Calculated properties

DFT-HSE06 gives Ga4Al2PSb5 [R3] (-3% biaxial strain in the (10-10) plane) a theoretical band-gap energy of 0.53 eV. DFT (LDA) gives CoCu₃ intermetallic [Cmmm] (remark: doubtful) a magnetocrystalline anisotropy energy (positive for an easy axis) of 0.064 meV/atom and a magnetocrystalline anisotropy energy per unit volume (positive values favor an easy axis) of 0.963 MJ/m³. DFT-PBEsol predicts that ScTiCu [P4/nmm] has a theoretical band-gap energy of 0.00 eV. ωB97X gives Cu₃AgZn₂Si₂Te₈ [C2] ((010) plane strained biaxially by +0.5%) a lowest photon energy hν with α ≥ 10 μm⁻¹ of 5.457 eV, a spectral reflectance at 589 nm of 16.52 %, an index of refraction n for 589 nm light of 2.370, an optical constant k at λ = 589 nm of 0.000, an index of refraction n for 193 nm light of 3.079 and an optical constant k at λ = 193 nm of 0.917. DFT (LDA) gives In₂TeS [Ima2] ((001) plane strained biaxially by +2.4%) (remark: doubtful: the gap is so narrow that the bands may be crossed or inverted) a theoretical minimum vertical band gap of 0.101 eV. DFT-HSE06 gives BaLaNiSbO₆ [Cm] (under 2 GPa pressure) a max. atomic spin moment ms of 1.738 μB. DFT-r2SCAN gives strontium oxide (SrO₂) [C2/c] (+0.75% shear, axes [010] and [001]) (remark: doubtful: the differences between the cells may be largely numerical noise or rounding) a reciprocal of the direction-averaged inverse hole effective mass of 1.833 m_e. DFT-r2SCAN gives silver copper oxide (AgCuO₂) [P2₁/c] a V/N of 11.6 Å³ per atom. Measurements on it find a volume of 11.88 Å³/atom (diffraction). DFT-r2SCAN gives hexagonal Ti₃Sn ((0001) plane strained biaxially by -1%) (remark: doubtful: the average over energy may be far from the value at the Fermi level itself, and can even change the other way) a DOS near EF (about ±0.2 eV) of 1.022 states/eV per atom. GLLB-SC gives Ga₃BP₄ [I4̄2m] a reciprocal of the direction-averaged inverse hole effective mass of 0.278 m_e. MS2 gives InGaCdO4 [R3m] an average electron effective mass of 0.16 m_e. optPBE-vdW predicts that Cs2BaIrO4 [I-4m2] (remark: not the ground state) has a total magnetic moment per atom of 0.00 Bohr magnetons per atom. DFT-r2SCAN gives zirconium telluride (Zr₇Te) [Fm3̄m] a bulk elastic modulus of 97 GPa. DFT-PBEsol predicts that Sn₂GeSi [R3̄m] has a theoretical band-gap energy of 0.00 eV. HSE06+BSE gives PbBPO5 [P3121] (+2.4% biaxial strain in the (10-10) plane) a binding energy of the lowest Q = 0 exciton of 0.757 eV, an optical gap (lowest bright exciton) of 5.199 eV, a lowest photon energy hν with α ≥ 10 μm⁻¹ of 5.165 eV, a spectral reflectance at 589 nm of 10.57 % and an index of refraction n for 589 nm light of 1.964. DFT-PBEsol gives ScBi₂SeS₃Cl [Cm] (remark: doubtful: it relaxed to a cell whose proportions differ from the given one's by over 8%) a theoretical band-gap energy of 1.45 eV. DFT-r2SCAN gives hafnium titanium silicide (HfTiSi₄) [F222] ((001) plane strained biaxially by -2.4%) (remark: doubtful) a strain energy of 19.71 meV/atom. DFT (LDA) predicts that Pd₅CoCu₄Bi₂ intermetallic [Cm] has a DOS near EF (about ±0.4 eV) of 0.691 states/eV per atom, a spin polarization P close to the Fermi level of -42.85 % and a max. atomic spin moment ms of 1.753 μB. DFT-r2SCAN predicts that SiGe [P63mc] has a V/N of 21.3 Å³ per atom. rev-vdW-DF2 gives CdI2-type SiS2 [P-3m1] (at 8 GPa) a reciprocal of the direction-averaged inverse hole effective mass of 0.458 m_e. SG4 gives HgScAu intermetallic [P6₃/mmc] an E_form of -0.61 eV/atom. DFT-PBEsol predicts that SrAu2Se2 [C2/c] has a V/N of 24.6 Å³ per atom. DFT-r2SCAN predicts that manganese rhodium sulfide (MnRh₂S₄) [Fd3̄m] has an E_form of -0.78 eV/atom. DFT-PBEsol predicts that zirconium manganese sulfide (Zr₂MnS₄) [Fd3̄m] (FM spin arrangement) has a lattice parameter a of 10.40 Å, a density of 4.321 g/cc and an avg. NN distance rNN of 2.373 Å.